6H-SiC: calculated and measured properties

### Volume
| source | value | notes |
|---|---|---|
| PBE+D3 | 10.38 Å³/atom | calculated |
| non-SCC DFTB (tight binding) | 10.54 Å³/atom | calculated |
| DFT-LDA | 10.22 Å³/atom | calculated |
| r²SCAN | 10.32 Å³/atom | calculated |
| GGA-PBE | 10.49 Å³/atom | calculated |
| GFN1-xTB (tight binding) | 11.29 Å³/atom | calculated |
| MEAM (force field) | 10.35 Å³/atom | calculated |
| LAK | 10.41 Å³/atom | calculated |
| PET-OMAD-S (machine-learned potential) | 10.35 Å³/atom | calculated |
| HSE | 10.28 Å³/atom | calculated |
| Tersoff (force field) | 9.798 Å³/atom | calculated |
| PET-OMat-S (machine-learned potential) | 10.49 Å³/atom | calculated |
| TPSS | 10.39 Å³/atom | calculated |
| GGA-PBEsol | 10.33 Å³/atom | calculated |
| experiment | 10.36 Å³/atom | 6-layer polytype, diffraction |

### Static dielectric constant
| source | value | notes |
|---|---|---|
| GGA-PBE | 10.49 | calculated |
| GGA-PBEsol | 10.6 | calculated |
| r²SCAN | 9.92 | calculated |
| HSE | 9.7 | calculated |
| r2SCAN+D3(BJ) | 9.881 | calculated |
| experiment | 9.7 | 6H, 298 K |
| experiment | 9.66 | 6H, 300 K |
| experiment | 10 | 6H, 300 K |

### Electronic dielectric constant
| source | value | notes |
|---|---|---|
| HSE06, on the structure from r2SCAN | 6.45 | calculated |
| r²SCAN | 6.61 | calculated |
| GGA-PBE | 7.111 | calculated |
| r2SCAN shifted to the HSE06 gap | 6.25 | calculated |
| GGA-PBEsol | 7.183 | calculated |
| PBE+D3(BJ) | 7.071 | calculated |
| HSE | 6.44 | calculated |
| r2SCAN+D3(BJ) | 6.584 | calculated |
| experiment | 6.52 | 6H |
| experiment | 6.7 | 6H, 300 K |